r²SCAN+rVV10 predicts that rhombohedral intermetallic BaPb<sub>2</sub>Bi<sub>2</sub> [R-3m] has an enthalpy of formation of -0.5 eV/atom.
r²SCAN+rVV10 gives trigonal gadolinium tin bromide (Gd<sub>2</sub>SnBr<sub>2</sub>) [P-3m1] a volume per atom of 32 Å^3/atom.
r²SCAN+U predicts that trigonal potassium sodium nickel oxide (K<sub>3</sub>NaNi<sub>2</sub>O<sub>8</sub>) [P-3m1] has an enthalpy of formation of -0.8 eV/atom.
HSE06 predicts that monoclinic Ga<sub>12</sub>P<sub>10</sub>Se<sub>2</sub>S [P2<sub>1</sub>] has a calculated min. direct gap of 2.46 eV and a density of 4.19 g/cm³.
r2SCAN predicts that trigonal intermetallic MgRh<sub>4</sub>Ir<sub>4</sub> [P-3m1] has an energy relative to competing phases of 3 meV atom⁻¹ and a DOS(E<sub>F</sub>) of 0.83 per eV per atom.
r2SCAN gives orthorhombic sodium yttrium fluoride (Na<sub>3</sub>YF<sub>6</sub>) [Pna2<sub>1</sub>] a volume per atom of 13 Å^3/atom.
r2SCAN predicts that LaThN2Br [P3m1] has a total magnetic moment per atom of 0.0 Bohr magnetons per atom.
HSE06 predicts that tetragonal Cs<sub>2</sub>ZrI<sub>2</sub>Cl<sub>4</sub> [I4/mmm] has a calculated E<sub>gap</sub> of 3.5 eV.
r2SCAN gives NiPtInSb [P3m1] a calculated E<sub>gap</sub> of 0.0 eV.
r²SCAN+rVV10 gives orthorhombic calcium lead chloride (CaPb<sub>2</sub>Cl<sub>6</sub>) [Immm] (remark: without LO-TO splitting) a highest optical phonon frequency at Γ of 217 cm-1.
r2SCAN gives NaReN2 [P21/m] a total magnetic moment per atom of 0.0 Bohr magnetons per atom.
r²SCAN+rVV10 predicts that monoclinic SbS<sub>2</sub> [C2/m] has a volume per atom of 24 Å^3/atom.
r²SCAN+rVV10 predicts that monoclinic PbTeO<sub>3</sub> [P2<sub>1</sub>/m] has a total magnetic moment per atom of 0.0 Bohr magnetons per atom.
HSE06 predicts that zinc blende MnSe [F-43m] has a volume per atom of 26 Å^3/atom. When it is measured, the volume is 24.64 Å³/atom (diffraction).
r2SCAN gives NbPtSi [Pnma] an enthalpy of formation of -0.9 eV/atom.
r2SCAN gives cubic iron iridium germanide (Fe<sub>2</sub>IrGe) [F-43m] a spin polarisation P of the electric current of 74 %, a minimum directional plasma frequency of 5.56 eV, a largest plasma energy ħω_p along any direction of 5.56 eV, a ρλ of 10.4 10⁻¹⁶ Ω m², a ρλ along the best axis of 10.4 10⁻¹⁶ Ω m² and a resistivity times electron mean free path along the axis where the product is largest of 10.4 10⁻¹⁶ Ω m².
r2SCAN predicts that cubic SrMoO<sub>3</sub> [Pm-3m] has a density of 6.07 g/cm³, an energy relative to competing phases of -7 meV atom⁻¹, a cohesive energy (E<sub>coh</sub>) of 5.83 eV/atom and a DOS(E<sub>F</sub>) of 0.28 per eV per atom. Measurements on it find a density of 6.12 g/cm³ (perovskite, from unit-cell volume).
r²SCAN+rVV10 predicts that tetragonal rubidium scandium aluminum arsenide (Rb<sub>2</sub>ScAlAs<sub>4</sub>) [P4<sub>2</sub>/m] has a calculated min. direct gap of 1.15 eV.
a learned potential, at 300 K with vibrations, on a structure that the potential relaxed and DFT didn't gives cubic yttrium copper antimonide (Y<sub>3</sub>Cu<sub>3</sub>Sb<sub>4</sub>) [I-43d] a MLIP atomic volume at 300 K with phonon contributions of 21.60 Å^3/atom.
r²SCAN+rVV10 gives C49 HfSi<sub>2</sub> a density of 8.08 g/cm³, an energy relative to competing phases of -2 meV atom⁻¹, a cohesive energy (E<sub>coh</sub>) of 6.03 eV/atom and a DOS(E<sub>F</sub>) of 0.20 per eV per atom. Experimentally, HfSi2 (Cmcm) has a density of 8.03 g/cm³ (theoretical density).
r²SCANh predicts that NaZn4N3 [R-3m] has a total magnetic moment per atom of 0.0 Bohr magnetons per atom.
HSE06 predicts that rhombohedral ZnGa<sub>2</sub>GeO<sub>6</sub> [R3] has a volume per atom of 10 Å^3/atom.
PBE predicts that rhombohedral LiGeBr<sub>3</sub> [R-3] has a density of 3.75 g/cm³, an energy relative to competing phases of 37 meV atom⁻¹ and a cohesive energy (E<sub>coh</sub>) of 2.84 eV/atom.
HSE06 gives orthorhombic PbF<sub>2</sub> an enthalpy of formation of -2.4 eV/atom. Experiment gives PbF2 (Pnma) a formation enthalpy of -666 kJ/mol (PbCl2 type).
r²SCAN+rVV10, averaged at 300 K gives tetragonal nickel scandium ruthenium telluride (NiSc<sub>2</sub>RuTe<sub>2</sub>) [I-42d] an avg. m<sub>h</sub>* of 0.43 m₀.
r²SCAN+rVV10 gives Cs3Na3As2 [R-3m] a total magnetic moment per atom of 0.0 Bohr magnetons per atom.
r²SCAN+rVV10 gives trigonal potassium fluoride (K<sub>3</sub>F<sub>2</sub>) [P-3m1] a volume per atom of 26 Å^3/atom.
r²SCAN+rVV10 with independent particles and HSE06's gap, at long wavelengths gives cubic cesium silver scandium chloride (Cs<sub>2</sub>AgScCl<sub>6</sub>) [Fm-3m] a zero-frequency birefringence at the independent-particle level of 0.000 and a long-wavelength refractive index (IPA) of 1.79.
r2SCAN gives Cs4MgIBr5 [Cc] a total magnetic moment per atom of 0.0 Bohr magnetons per atom.
r2SCAN gives monoclinic lithium bismuth oxide (Li<sub>4</sub>Bi<sub>2</sub>O<sub>5</sub>) [P2/c] an enthalpy of formation of -1.7 eV/atom.
PBEsol gives tetragonal Sr<sub>2</sub>ScAsO<sub>6</sub> [I4/m] a density of 5.50 g/cm³.
PBEsol, Reuss's bound at 300 K gives rhombohedral intermetallic CaPbSn [R3m] a B<sub>R</sub> (300 K, PBEsol) of 34 GPa.